{"formula": "α-diniobium carbide", "sg": "Pnma", "case": "biaxial ε∥ = +1.5%, (001) plane", "xc": "GGA-PBEsol", "V/N [Å³ per atom]": 14.0}
{"formula": "Cu₂SnS₃ (dicopper tin trisulfide)", "sg": "Cm", "case": "-1% [100] uniaxial strain", "measured": "unstrained Cu2SnS3 (Cc): volume = 20.11 Å³/atom (diffraction)", "xc": "SevenNet-l3i5 (machine-learned potential)", "V/N [Å³ per atom]": 20.6}
{"formula": "In₄B₂As₃Sb₃", "sg": "C2", "xc": "MACE-MPA-0 (machine-learned potential)", "V/N [Å³ per atom]": 26.0}
{"formula": "LiZn₂InSe₄", "sg": "I-42m", "xc": "GGA-PBE", "V/N [Å³ per atom]": 25.0}